Simulation summary

compound	symmetry	system	experiment	functional	remark	atomic volume [Å³/atom]
Fe₂S₃N	Pm	-	-	PET-OMat-S (machine-learned potential)	-	12.1
BaAgN	C2/c	-	-	r²SCAN	-	22.8
ordered Mg₀.₂₅Zn₀.₇₅O	Cm	-	-	GGA-PBEsol	-	11.9
Mg3Y3CuSi2	P-62m	-	-	GGA-PBEsol	-	20.6
HfAgCuAl	F4̄3m	-	-	MS1	-	16.0
ScZr2Au3Al3	Amm2	-	-	HISS+SOC	-	18.3
neptunium (Np)	P4/nmm	-	Np (Pnma): volume = 19.22 Å³/atom (diffraction)	SevenNet-l3i5 (machine-learned potential)	-	18.4
Ta₈Nb₂Pt	C2/m	-	-	PET-OMat-S (machine-learned potential)	-	18.0
C₄Cl₃CoO₄Sn	R3	-	-	r2SCAN+rVV10	-	19.4
Mg₂ScAs₂	P3̄m1	ε_biax = -3% in the (101̄0) plane	-	r2SCAN+D3(BJ)-ATM	-	19.8
Ru₃CoNi₄	P4/mmm	-	-	PET-OMat-S (machine-learned potential)	-	12.0
PdO₂F	C222₁	ε_biax = +1.5% in the (010) plane	-	PET-OMAD-S (machine-learned potential)	-	11.6
Sr2Nb2O7	Cmc21	-3% biaxial strain in the (001) plane	unstrained Sr2Nb2O7 (Cmc21): volume = 13.58 Å³/atom (diffraction)	GGA-PBEsol	doubtful: the cell isn't fully relaxed	13.3
Eu₂H₃F	P3̄m1	-	-	SevenNet-l3i5 (machine-learned potential)	-	13.3
LaPtGe₂	Cmcm	-	-	GGA-PBEsol	-	20.6
LuTe	P-6m2	-	LuTe (Fm-3m): volume = 26.48 Å³/atom (diffraction)	HSE06	-	27.8
Ge2H2Cl4	P21/c	-	-	r2SCAN+D3(BJ)	-	23.5
2H-barium nickelate	-	ε_biax = -2% in the (0001) plane	unstrained BaNiO3 (P63/mmc): volume = 13.20 Å³/atom (diffraction)	MACE-MPA-0 (machine-learned potential)	-	13.2
PtNi6AgAl8	Cmmm	-	-	PET-OMat-S (machine-learned potential)	-	12.9
MnRuSi₂	P2₁	-	-	GGA-PBEsol	-	12.0
thortveitite-type manganese pyroarsenate	-	↑↓↑↓ spin stacking of (100) planes	Mn2As2O7 (C2/m): volume = 12.57 Å³/atom (295 K, diffraction)	r²SCAN	-	12.7
KNaTa₂O₆	Amm2	ε_biax = +3% in the (001) plane	-	MACE-MPA-0 (machine-learned potential)	-	13.4
YbPd₃B₂	P6/mmm	-	-	r²SCAN	-	13.6
UBi₂O₆	P3̄m1	-	-	PET-MAD-S 1.6+D3(BJ) (machine-learned potential)	-	13.7